At the r2SCAN meta-GGA level, InRh3 in P63/mmc shows a mean atomic volume of 15.1 A^3/atom.
At the r2SCAN meta-GGA level, Ta3HfC2 in P-3m1 shows a mean atomic volume of 14.4 A^3/atom.
At the GGA-PBEsol level, Ti4CO5 in C2/m shows a mean atomic volume of 10.7 A^3/atom.
According to r²SCAN+rVV10, AuI2 in C2/m has a mean atomic volume of 34.7 A^3/atom.
At the HSE06 hybrid DFT level, Au2PtMgO4 in C2/m shows a mean atomic volume of 12.8 A^3/atom.
At the r²SCAN+rVV10 level, CdMg2SeS2 in Cmc21 shows a mean atomic volume of 24.3 A^3/atom.
At the r2SCAN meta-GGA level, SnHgTl2Te4 in I-42m shows a mean atomic volume of 33.9 A^3/atom. In experiments on it, the volume is 31.54 Å³/atom (175 K, diffraction).
According to r²SCAN+rVV10, C15 V2Ta has a mean atomic volume of 14.8 A^3/atom. As measured, it has a volume of 15.29 Å³/atom (diffraction).
At the r2SCAN meta-GGA level, CdBiO3 in R3 shows a mean atomic volume of 14.4 A^3/atom.
At the r2SCAN meta-GGA level, Pt6NiMg5 in Immm shows a mean atomic volume of 15.0 A^3/atom.
At the r2SCAN meta-GGA level, lithium antimonate in Pnna shows a mean atomic volume of 10.8 A^3/atom. Experimentally, it has a volume of 10.78 Å³/atom (diffraction).
At the r2SCAN meta-GGA level, Pt3Sr3Si in C2/m shows a mean atomic volume of 25.1 A^3/atom.
At the r2SCAN meta-GGA level, eta-Ni3W3C shows a mean atomic volume of 11.9 A^3/atom.
At the r²SCANh level, Nd2Pd2O5 in P42/m shows a mean atomic volume of 13.4 A^3/atom.
At the r2SCAN meta-GGA level, ZnNi3La2Si4 in P-4m2 shows a mean atomic volume of 16.7 A^3/atom.
According to r2SCAN meta-GGA, CuPbAsS3 in Pmn21 has a mean atomic volume of 23.1 A^3/atom. Measurements on it find a volume of 22.44 Å³/atom (diffraction).
According to r2SCAN meta-GGA, W3Ta4Ti in Pmmm has a mean atomic volume of 16.9 A^3/atom.
At the r²SCANh level, SnBeCu2Te4 in I-4 shows a mean atomic volume of 27.0 A^3/atom.
At the HSEsol level, Ti3Ca2O8 in C2/m shows a mean atomic volume of 12.0 A^3/atom.
According to r2SCAN meta-GGA, Sn2Ni2Mg in Pmmn has a mean atomic volume of 17.2 A^3/atom.
At the r²SCAN+rVV10 level, Cd4TeS3 in R3m shows a mean atomic volume of 27.2 A^3/atom.
At the r2SCAN meta-GGA level, Ca3Ir2O9 in R-3c shows a mean atomic volume of 11.9 A^3/atom.
According to r²SCANh, DyOF in R-3m has a mean atomic volume of 12.9 A^3/atom.
According to r²SCAN+rVV10, monoclinic Cu2SiS3 has a mean atomic volume of 17.2 A^3/atom.